{"compound": "La5YO9", "space_group": "P3m1", "system": "+2.4% biaxial strain in the (0001) plane", "method": "PBE", "atomic volume [Å³/atom]": 16.4}
{"compound": "LaZn", "space_group": "Pm-3m, #221", "method": "PBEsol", "average DOS within approximately ±0.2 eV of the Fermi level [states/eV per atom]": 1.006, "avg. Fermi velocity vF [10⁵ m/s]": 4.287}
{"compound": "ZrW2Mo", "space_group": "P2/m, #10", "method": "PBE", "min. Zr–1NN distance [Å]": 2.780, "longest center-to-vertex distance in the Zr coordination polyhedron [Å]": 2.841}
{"compound": "SnSi3", "space_group": "P-4m2, #115", "method": "WC", "elastic stiffness coefficient c44 [GPa]": 55.39}
{"compound": "HfZr3O8", "space_group": "Cmmm", "system": "at 2 GPa", "method": "PBEsol", "longest center-to-vertex distance in the Zr coordination polyhedron [Å]": 2.191, "(V − V0)/V0 [%]": -0.751}
{"compound": "Ni2AuSn", "space_group": "P4/mmm, #123", "method": "PET-OMat-S (machine-learned potential)", "VRH shear modulus G [GPa]": 42.28, "aggregate Young's modulus Y (VRH) [GPa]": 115.6, "elastic stiffness coefficient c11 [GPa]": 209.5, "elastic stiffness coefficient c12 [GPa]": 94.87, "elastic stiffness coefficient c13 [GPa]": 131.2, "elastic stiffness coefficient c33 [GPa]": 171.2}
{"compound": "LaYAl2O6", "space_group": "R32, #155", "system": "+3.6% uniaxial strain along [11-20], other dimensions held", "method": "PBEsol", "remark": "doubtful: two programs disagree under PBEsol", "effective mass of electrons [m_e]": 1.25}
{"compound": "wurtzite AlN", "space_group": "P63mc", "method": "PBE", "remark": "without LO-TO splitting", "top zone-centre optical mode [cm⁻¹]": 711, "measured": "AlN (F-43m): highest zone-centre phonon 646 cm⁻¹ (film, infrared spectroscopic ellipsometry)"}
{"compound": "Ti3Ta3Ru4Cu2", "space_group": "P-3m1, #164", "method": "LDA", "remark": "doubtful: the average over energy may be far from the value at the Fermi level itself, and can even change the other way", "average DOS within approximately ±0.4 eV of the Fermi level [states/eV per atom]": 0.622}
{"compound": "TaRe3S4Te4", "space_group": "R3m, #160", "method": "r2SCAN", "average DOS within approximately ±0.4 eV of the Fermi level [states/eV per atom]": 0.387}
{"compound": "alpha-NaVO3", "system": "+1% biaxial strain in the (001) plane", "method": "PBE", "strain energy Es [meV atom⁻¹]": 0.218, "direction-averaged in-plane stress σip (positive for tension) [GPa]": 0.470}
{"compound": "low quartz (SiO2)", "method": "PBEsol", "calculated bandgap [eV]": 5.70, "measured": "band gap 9.0 eV (quartz, approximate)"}
{"compound": "marcasite-type OsP2", "method": "PBEsol", "calculated bandgap [eV]": 0.78, "measured": "band gap 1.13 eV (powder, 298 K, diffuse reflectance)"}
{"compound": "ScAl5N6", "space_group": "P3m1, #156", "method": "SCAN", "calculated bandgap [eV]": 3.43}
{"compound": "InTe", "space_group": "P63/mmc, #194", "system": "at 2 GPa", "method": "PET-OMat-S+D3(BJ) (machine-learned potential)", "atomic volume [Å³/atom]": 33.1, "measured": "InTe (Fm-3m) at ambient pressure: volume 29.22 Å³/atom (diffraction)"}
{"compound": "BaCaHf2O6", "space_group": "P4/mmm, #123", "method": "PBE", "remark": "doubtful", "hole effective mass (harmonic mean over directions) [m_e]": 1.292}
{"compound": "SnPtS4", "space_group": "C2/m, #12", "system": "+1% biaxial strain in the (100) plane", "method": "PBE+D3(BJ)", "lattice constant a [Å]": 12.38, "cell parameter along the b axis [Å]": 3.651, "lattice constant c [Å]": 6.319, "density [g/cm³]": 5.952, "mean distance to the closest neighbouring atom [Å]": 2.432, "min. S–1NN distance [Å]": 2.395}
{"compound": "Ga2AlSbAs2", "space_group": "I-4m2, #119", "method": "PBEsol", "ΔHf [eV per atom]": -0.26}
{"compound": "In2ScAlN4", "space_group": "Cm", "system": "+2% uniaxial strain along [100]", "method": "PBE", "effective mass of electrons [m_e]": 0.18}
{"compound": "rock-salt MgSe", "space_group": "Fm-3m", "method": "PBEsol", "VRH shear modulus G [GPa]": 44.66, "aggregate Young's modulus Y (VRH) [GPa]": 109.2, "elastic stiffness coefficient c11 [GPa]": 128.4, "elastic stiffness coefficient c12 [GPa]": 33.98, "elastic stiffness coefficient c44 [GPa]": 43.04}
{"compound": "VRuSi", "space_group": "F-43m", "system": "on the lattice of VNiSi", "method": "r2SCAN", "average DOS within approximately ±0.2 eV of the Fermi level [states/eV per atom]": 1.277, "avg. Fermi velocity vF [10⁵ m/s]": 2.686}
{"compound": "CuAu-ordered InGaSb2", "space_group": "P-4m2", "method": "SevenNet-l3i5 (machine-learned potential)", "atomic volume [Å³/atom]": 33.1}
{"compound": "GaAlAs2", "space_group": "P-4m2, #115", "method": "GFN1-xTB (tight binding)", "incompressibility [GPa]": 62}
{"compound": "Sc4GaN5", "space_group": "R3m, #160", "method": "r2SCAN", "atomic volume [Å³/atom]": 13.9}